DFT results

Compound; Symmetry; Case; Method; Remark; Result; measured
rock-salt TiN; Fm-3m; -3% biaxial strain in the (001) plane; MEAM (force field); -; lowest Γ-point phonon frequency excluding acoustic modes (imaginary reported as negative) 382.1 cm-1; -
orthorhombic InYN2; Cmmm; -; PET-OMat-S (machine-learned potential); -; lowest Γ-point phonon frequency excluding acoustic modes (imaginary reported as negative) 97.88 cm-1; -
diamond (C); -; +3% biaxial strain in the (001) plane, other dimensions held; LDA; -; lowest Γ-point phonon frequency excluding acoustic modes (imaginary reported as negative) 1247 cm-1; -
hexagonal Y3NTe3; P-62m; -; PET-OMat-S (machine-learned potential); -; lowest Γ-point phonon frequency excluding acoustic modes (imaginary reported as negative) 61.59 cm-1; -
matlockite-type BaFBr; P4/nmm; +1.2% uniaxial strain along [110]; PBEsol; -; "lowest Γ-point phonon frequency excluding acoustic modes (imaginary reported as negative) 73.28 cm-1; mean electronic dielectric constant ε∞ 3.369; static refractive index n(0) averaged over directions 1.835"; unstrained BaFBr (P4/nmm): refractive index = 1.724 (powder, at 589 nm, along c, grain immersion in white light)
tetragonal NiCo2Si6; I4/mmm; +2% uniaxial strain along [100], other dimensions held; MACE-MPA-0 (machine-learned potential); -; lowest Γ-point phonon frequency excluding acoustic modes (imaginary reported as negative) 125.8 cm-1; -
trigonal Sc2YN3; P-3m1; -0.8% biaxial strain in the (0001) plane; MACE-MPA-0+D3(BJ) (machine-learned potential); -; lowest Γ-point phonon frequency excluding acoustic modes (imaginary reported as negative) 155.7 cm-1; -
trigonal Al4TeSeS2; P3m1; at 6 GPa; rVV10; -; lowest Γ-point phonon frequency excluding acoustic modes (imaginary reported as negative) 40.73 cm-1; -
trigonal CuAgCl2; P3m1; +2.4% biaxial strain in the (0001) plane; GFN1-xTB (tight binding); -; lowest Γ-point phonon frequency excluding acoustic modes (imaginary reported as negative) 39.95 cm-1; -
hcp Rh; -; +1.6% uniaxial strain along [11-20]; PBE; -; lowest Γ-point phonon frequency excluding acoustic modes (imaginary reported as negative) 147.4 cm-1; -
CuPt-ordered InGaP2; R3m; -1.5% biaxial strain in the (0001) plane; MACE-MPA-0 (machine-learned potential); -; lowest Γ-point phonon frequency excluding acoustic modes (imaginary reported as negative) 66.80 cm-1; -
rhombohedral Mo2Ta2O11; R-3m; at 4 GPa; PBE+D3(BJ); -; lowest Γ-point phonon frequency excluding acoustic modes (imaginary reported as negative) -26.91 cm-1; -
cubic CaY2Se4; Fd-3m; -; PET-OMAD-S (machine-learned potential); -; lowest Γ-point phonon frequency excluding acoustic modes (imaginary reported as negative) 41.42 cm-1; -
rhombohedral WTaCN; R3m; -; PET-MAD-S 1.6 (machine-learned potential); -; lowest Γ-point phonon frequency excluding acoustic modes (imaginary reported as negative) 135.2 cm-1; -
trigonal AlIrTi; P3m1; -; PET-OMat-S (machine-learned potential); -; lowest Γ-point phonon frequency excluding acoustic modes (imaginary reported as negative) 100.7 cm-1; -
Zn8S5Se3; P3m1; -; Stillinger-Weber (force field); -; lowest Γ-point phonon frequency excluding acoustic modes (imaginary reported as negative) 29.17 cm-1; -
hexagonal ScInO3; P6_3/mmc; -; PBE; -; lowest Γ-point phonon frequency excluding acoustic modes (imaginary reported as negative) 68.80 cm-1; -
Ta2Nb3N5; P-6m2; -2.25% biaxial strain in the (0001) plane; r2SCAN; -; lowest Γ-point phonon frequency excluding acoustic modes (imaginary reported as negative) 96.05 cm-1; -
Al4Sb3Bi; P-4m2; -; SevenNet-0+D3(BJ) (machine-learned potential); -; lowest Γ-point phonon frequency excluding acoustic modes (imaginary reported as negative) 45.23 cm-1; -
ZrPtSi; F-43m; -; MACE-MPA-0 (machine-learned potential); -; lowest Γ-point phonon frequency excluding acoustic modes (imaginary reported as negative) 217.0 cm-1; -
cubic VInTl2F6; Fm-3m; -; PET-OMat-S (machine-learned potential); -; lowest Γ-point phonon frequency excluding acoustic modes (imaginary reported as negative) -75.76 cm-1; -
cubic ZnTe; F-43m; +3% biaxial strain in the (001) plane; MACE-MPA-0 (machine-learned potential); -; lowest Γ-point phonon frequency excluding acoustic modes (imaginary reported as negative) 154.0 cm-1; -
smithsonite (ZnCO3); -; -; PBE; -; lowest Γ-point phonon frequency excluding acoustic modes (imaginary reported as negative) 139.0 cm-1; -
tetragonal ZnHgTe2; P-4m2; -; PET-OMat-S+D3(BJ) (machine-learned potential); -; lowest Γ-point phonon frequency excluding acoustic modes (imaginary reported as negative) 27.66 cm-1; -
wurtzite AlP; -; +2% uniaxial strain along [1-100]; PBEsol+D3(BJ); -; "lowest Γ-point phonon frequency excluding acoustic modes (imaginary reported as negative) 94.27 cm-1; mean electronic dielectric constant ε∞ 8.410; static refractive index n(0) averaged over directions 2.900"; "unstrained AlP (F-43m): refractive index = 3.027; unstrained AlP (zinc-blende, F-43m): electronic permittivity = 7.5"
tetragonal HfCoLa2O6; P4/mmm; -; MACE-MPA-0 (machine-learned potential); -; lowest Γ-point phonon frequency excluding acoustic modes (imaginary reported as negative) -111.4 cm-1; -
monoclinic PdPt3Ge2Si2; Pm; -; SevenNet-0 (machine-learned potential); -; lowest Γ-point phonon frequency excluding acoustic modes (imaginary reported as negative) 21.01 cm-1; -
orthorhombic SnSi7; Pmm2; -; PBE; -; lowest Γ-point phonon frequency excluding acoustic modes (imaginary reported as negative) 79.87 cm-1; -
cubic TiZrSr2O6; Fm-3m; -; PBEsol; -; lowest Γ-point phonon frequency excluding acoustic modes (imaginary reported as negative) -145.7 cm-1; -
naquite (FeSi); -; at 4 GPa; PBE; -; lowest Γ-point phonon frequency excluding acoustic modes (imaginary reported as negative) 212.2 cm-1; -
trigonal MgSiNSb; P3m1; +2% uniaxial strain along [0001], other dimensions held; SevenNet-0+D3(BJ) (machine-learned potential); doubtful: it relaxed to a cell whose proportions differ from the given one's by over 8%; lowest Γ-point phonon frequency excluding acoustic modes (imaginary reported as negative) 92.70 cm-1; -
trigonal Au3CsO2; P-3m1; -2.25% biaxial strain in the (10-10) plane, other dimensions held; PBE; -; "lowest Γ-point phonon frequency excluding acoustic modes (imaginary reported as negative) 24.96 cm-1; mean electronic dielectric constant ε∞ 4.436; static refractive index n(0) averaged over directions 2.106"; -